{"formula": "ordered Hg0.5Zn0.5Te", "sg": "R3m, No. 160", "xc": "Stillinger-Weber (force field)", "remark": "without LO-TO splitting", "maximum zone-center phonon frequency (no LO-TO splitting) [cm^-1]": 269}
{"formula": "Zn4SSe2Te", "sg": "I-42m", "xc": "AM05+U", "remark": "without LO-TO splitting", "maximum zone-center phonon frequency (no LO-TO splitting) [cm^-1]": 290}
{"formula": "zinc-blende InP", "sg": "F-43m", "case": "-1% biaxial strain in the (110) plane", "observed": "unstrained InP (zinc blende, F-43m): highest zone-centre phonon = 302 cm⁻¹ (confocal micro-Raman)", "xc": "CHGNet 0.3.0 (machine-learned potential)", "remark": "without LO-TO splitting", "maximum zone-center phonon frequency (no LO-TO splitting) [cm^-1]": 213}
{"formula": "CsAgSeF6", "sg": "P312, No. 149", "xc": "r²SCAN", "remark": "without LO-TO splitting", "maximum zone-center phonon frequency (no LO-TO splitting) [cm^-1]": 517}
{"formula": "ordered SrS0.5Se0.5", "sg": "R3m, No. 160", "xc": "r²SCAN", "remark": "without LO-TO splitting", "maximum zone-center phonon frequency (no LO-TO splitting) [cm^-1]": 226}
{"formula": "NaLi2LaBi2", "sg": "P-3m1", "xc": "GGA-PBEsol", "remark": "without LO-TO splitting", "maximum zone-center phonon frequency (no LO-TO splitting) [cm^-1]": 336}
{"formula": "intermetallic CrAu2Pd", "sg": "P4/mmm, No. 123", "xc": "HSE", "remark": "without LO-TO splitting", "maximum zone-center phonon frequency (no LO-TO splitting) [cm^-1]": 201}
{"formula": "TaPd2", "sg": "Cmcm", "case": "+0.8% biaxial strain in the (001) plane", "xc": "r²SCAN", "remark": "doubtful; without LO-TO splitting", "maximum zone-center phonon frequency (no LO-TO splitting) [cm^-1]": 214}
{"formula": "intermetallic Rh5Cu", "sg": "P4/mmm, No. 123", "xc": "r²SCAN", "remark": "without LO-TO splitting", "maximum zone-center phonon frequency (no LO-TO splitting) [cm^-1]": 250}
{"formula": "ordered ZrS1.75Te0.25", "sg": "R3m, No. 160", "xc": "GGA-PBEsol", "remark": "without LO-TO splitting", "maximum zone-center phonon frequency (no LO-TO splitting) [cm^-1]": 320}
{"formula": "L21 GdPd2In", "case": "biaxially strained by -1% in the (001) plane", "xc": "GGA-PBEsol", "remark": "without LO-TO splitting", "maximum zone-center phonon frequency (no LO-TO splitting) [cm^-1]": 143}
{"formula": "ordered In0.5Ga0.5Se", "sg": "P3m1, No. 156", "case": "applied [11-20]–[0001] shear of +1.5%", "xc": "PET-OMat-S+D3(BJ) (machine-learned potential)", "remark": "without LO-TO splitting", "maximum zone-center phonon frequency (no LO-TO splitting) [cm^-1]": 261}
{"formula": "Cu3ZnAl2", "sg": "P4/mmm", "xc": "GAM", "remark": "without LO-TO splitting", "maximum zone-center phonon frequency (no LO-TO splitting) [cm^-1]": 310}
{"formula": "ordered Ga0.5Al0.5Bi", "sg": "I-42d, No. 122", "xc": "GGA-PBEsol", "remark": "without LO-TO splitting", "maximum zone-center phonon frequency (no LO-TO splitting) [cm^-1]": 282}
{"formula": "cesium rubidium gold fluoride CsRbAuF6", "sg": "Cm, No. 8", "case": "(010) in-plane biaxial strain of +3%, no out-of-plane cell relaxation", "xc": "GGA-PBEsol", "remark": "without LO-TO splitting", "maximum zone-center phonon frequency (no LO-TO splitting) [cm^-1]": 566}
{"formula": "intermetallic TaRh", "sg": "P4/mmm, No. 123", "xc": "MACE-MPA-0 (machine-learned potential)", "remark": "without LO-TO splitting", "maximum zone-center phonon frequency (no LO-TO splitting) [cm^-1]": 173}